First-principles data

PBEsol predicts that Cd2SSe (P-4m2) (+4.5% biaxial strain in the (001) plane, other dimensions held) has a lowest optical-branch frequency at the BZ center (negative for an imaginary mode) of 52.95 cm-1.

r²SCAN+D4 gives Na2Mg3P2S (P4/mmm) a density of electronic states g(E) within roughly 0.2 eV on either side of the Fermi level of 0.167 states/eV per atom.

r²SCAN+D3(BJ) gives ReMo2WS8 (Pmm2) an average volume per atom of 17.9 Å^3/atom.

Vashishta (force field) predicts that SiO2 (P1) (-2.4% biaxial strain in the (001) plane) has an average volume per atom of 16.3 Å^3/atom. Experimentally, unstrained SiO2 (P1) has a volume of 14.74 Å³/atom (diffraction).

LAK predicts that CrSrO4 (I41/amd) (remark: doubtful: it includes the strain energy of another functional's geometry) has a formation enthalpy of -2.51 eV/atom. Measurements on CrSrO4 (monoclinic, P21/c) find a formation enthalpy of -2.479 eV/atom.

LDA predicts that Mo2GeC (P3m1) has a formation enthalpy of 0.42 eV/atom.

PBEsol+SOC predicts that tetragonal LaOF has an average volume per atom of 15.5 Å^3/atom. In the lab, it shows a volume of 16.32 Å³/atom (diffraction).

MACE-MPA-0 (machine-learned potential) predicts that In2Sc3N5 (C2/m) has a lowest optical-branch frequency at the BZ center (negative for an imaginary mode) of 111.7 cm-1.

r2SCAN gives IrTiSr2O6 (P4/mbm) (remark: doubtful: it includes the strain energy of another functional's geometry) a formation enthalpy of -2.67 eV/atom.

PET-OMat-S (machine-learned potential) gives Ti3HfO8 (C2/m) (+3.6% biaxial strain in the (001) plane) an average volume per atom of 11.5 Å^3/atom.

PET-OMat-S (machine-learned potential) gives Ga2InLuO6 (P-3m1) an average volume per atom of 12.1 Å^3/atom.

r²SCAN+rVV10 gives GeSc2Te4 (R-3m) a formation enthalpy of -0.98 eV/atom.

PET-OMat-S (machine-learned potential) gives Si5C4Ge (Imm2) (-3% uniaxial strain along [010]) an energy relative to the unstrained structure of 10.75 meV/atom and a uniaxial stress (tension positive) of -9.957 GPa.

PBEsol gives Pd2PbO3 (Cmmm) a density of electronic states g(E) within roughly 0.2 eV on either side of the Fermi level of 0.583 states/eV per atom.

LDA gives Ba3GeO5 (I4/mcm) (remark: without LO-TO splitting) an ω_max(Γ) of 750 cm-1.

PBE gives Zn2Cd3O5 (R-3m) a calculated energy band gap of 0.00 eV. When Cd0.6Zn0.4O (alloy, Fm-3m) is measured, the optical gap is 3.0 eV (film, Transmission and reflection).

HSE06@PBE gives GaAlN2 (P4/mmm) a calculated Eg (direct) of 3.165 eV.

LDA gives Bi2O2Se (I4/mmm) (at 4.5 GPa) a calculated energy band gap of 0.42 eV.

SevenNet-0 (machine-learned potential) gives In2Sc2YN5 (Immm) a G_VRH of 86.00 GPa and an E_VRH of 221.7 GPa.

PBE predicts that NaBaTiBiO6 (F-43m) (at 6 GPa) has an average volume per atom of 13.2 Å^3/atom.

LDA predicts that VSe (Cmcm) has a max. atomic spin moment ms of 2.500 μ_B.

HSE06@PBE predicts that GeSi2N4 (Imma) (+1.6% biaxial strain in the (001) plane, other dimensions held) has a calculated energy band gap of 3.03 eV.

MACE-MPA-0 (machine-learned potential) predicts that TiSc2SrO6 (P4/mmm) has a formation enthalpy of -2.69 eV/atom.

PBEsol gives Pd2Ru3Ge2Si3 (Cmmm) an a-axis length of 4.224 Å, a b-axis length of 21.31 Å, a cell parameter along the c axis of 2.972 Å, a crystal density of 9.254 g cm⁻³ and a mean NN distance of 2.565 Å.

optB88-vdW predicts that tetrataenite (FeNi) (+0.5% uniaxial strain along [100]) has a density of electronic states g(E) within roughly 0.2 eV on either side of the Fermi level of 0.632 states/eV per atom, an average band velocity magnitude at EF of 4.701 10⁵ m/s, a spin polarisation near the Fermi level of -43.74 %, a max. atomic spin moment ms of 2.574 μ_B, an energy relative to the unstrained structure of 0.231 meV/atom and a uniaxial stress (tension positive) of 1.133 GPa. In experiments on unstrained FeNi (alloy, Fm-3m), the ordered moment is 2.6 μB (for Fe, neutron diffuse scattering).

rSCAN predicts that InScYN3 (Cmmm) (remark: doubtful: it includes the strain energy of another functional's geometry) has an E − E(I4mm ordering) of 11.87 meV/atom.

PET-OMAD-S (machine-learned potential) predicts that Ga7N4As3 (R3m) has a second-order elastic constant C44 of 47.34 GPa, a Poisson's ratio νH in the Hill approximation of 0.318, a Vickers hardness HV from an empirical formula of 6.371 GPa, a longitudinal wave speed cL in a polycrystal of 5.222 km s⁻¹, a transverse wave speed cT in a polycrystalline solid of 2.697 km s⁻¹ and a Debye temperature from elastic constants of 358.9 K.

PBE+U gives β-FeSO4 a max. atomic spin moment ms of 3.770 μ_B. In experiments on FeSO4 (orthorhombic, Cmcm), the ordered moment is 4.1 μB (for Fe, 4.2 K).

PET-OMat-S (machine-learned potential) gives tetragonal TiPbO3 (-2% biaxial strain in the (110) plane) (remark: doubtful: it relaxed to a cell whose proportions differ from the given one's by over 8%) an average volume per atom of 13.6 Å^3/atom. In experiments on unstrained TiPbO3 (P4mm), the volume is 12.68 Å³/atom (298 K, diffraction).

PBE predicts that NbHf5CN5 (P3m1) (at 16 GPa) has an average volume per atom of 11.1 Å^3/atom.

r²SCAN+rVV10 predicts that Sn2Ga2Ni3 (Cm) (-1% uniaxial strain along [100]) has a density of electronic states g(E) within roughly 0.2 eV on either side of the Fermi level of 0.457 states/eV per atom.

PBE predicts that cubic TiBaO3 has an average volume per atom of 13.0 Å^3/atom. Measurements on it find a volume of 12.86 Å³/atom (diffraction).